Compound & Space group & System & Theory & Result & experiment \\
\hline
orthorhombic Ga$_{6}$NP$_{5}$ & No. 21 & +1.2% isotropic strain within the (001) plane & GGA-PBE & a-axis length 5.420 Å; b-axis lattice constant 16.16 Å; lattice parameter c 5.297 Å; ρ 4.204 g/cm^3; mean nearest-neighbour distance 2.247 Å; shortest P–neighbor distance in the first coordination shell 2.351 Å & - \\
InFe$_{2}$Tm & Fm$\bar{3}$m, cubic & - & GGA-PBEsol & volume 16.3 Å^3/atom & - \\
10H-SiC & No. 156 & +2% [1-100] uniaxial strain, lateral dimensions fixed & GGA-PBE & orientationally averaged effective hole mass (harmonic average) 0.570 m_e; energy relative to the unstrained structure 6.126 meV per atom; longitudinal stress in uniaxial tension (+) or compression (−) 9.317 GPa & unstrained SiC (4H, P63mc): hole mass = 1 m_e (density-of-states) \\
rhombohedral InGaZnO$_{4}$ & No. 160 & +0.8% isotropic strain within the (0001) plane & vdW-DF-cx & theoretical band-gap energy 1.17 eV & unstrained InGaZnO4 (R-3m): band gap = 3.27 eV (powder, optical gap) \\
SnSSe & - & sheet & GGA-PBEsol & orientationally averaged effective hole mass (harmonic average) 0.475 m_e & - \\
BiSbS3 & Cm & - & r2SCAN+D3(BJ) & E$_{f}$ -0.39 eV per atom & - \\
SnPtS4 & - & sheet & r²SCAN & electron band mass 0.50 m_e & - \\
tetragonal ordered Ge$_{2.5}$Sn$_{0.5}$N$_{4}$ & No. 82 & - & PET-OMat-S (machine-learned potential) & E$_{f}$ 0.03 eV per atom & - \\
trigonal TaMoN & No. 156 & lattice fixed to that of HfMoN & GGA-PBEsol & bulk resistivity × MFP, c direction 6.792 10⁻¹⁶ Ω m² & - \\
tetragonal BaCaSn$_{2}$O$_{6}$ & No. 123 & - & HSE06@PBE & theoretical band-gap energy 2.99 eV & - \\
rhombohedral PbTiO$_{3}$ & No. 160 & - & SevenNet-l3i5 (machine-learned potential) & volume 13.0 Å^3/atom & PbTiO3 (P4mm): volume = 12.63 Å³/atom (diffraction) \\
MnIn2TiO6 & P-6m2 & - & DFT-LDA & electronic DOS in a window of about ±0.2 eV centered on the Fermi energy 0.343 states/eV per atom; spin polarization P close to the Fermi level -16.35 %; max. atomic spin moment m$_{s}$ 3.119 Bohr magnetons & - \\
tetragonal NbAu & No. 129 & - & GGA-PBEsol & electronic DOS in a window of about ±0.2 eV centered on the Fermi energy 0.644 states/eV per atom & - \\
hexagonal Ni$_{2}$Sn & No. 194 & - & r²SCAN & ρ 9.589 g/cm^3; mean nearest-neighbour distance 2.507 Å; a-axis length 4.249 Å; lattice parameter c 5.229 Å; mean distance d$_{avg}$ of the 11 nearest atoms from the Sn site 2.661 Å & - \\
B1 ZrN & - & - & GGA-PBEsol & a-axis length 4.544 Å; ρ 7.450 g/cm^3; mean nearest-neighbour distance 2.272 Å; shortest Zr–neighbor distance in the first coordination shell 2.272 Å; longest Zr bond length in the first coordination shell 2.272 Å & a = 4.567 Å (NaCl type), density = 7.32 g/cm³ (cubic, 293 K) \\
tetragonal ordered Si$_{0.5}$Ge$_{0.5}$ & No. 119 & - & rSCAN & electronic DOS in a window of about ±0.2 eV centered on the Fermi energy 0.340 states/eV per atom; average electron speed at the Fermi level 13.72 10⁵ m/s & - \\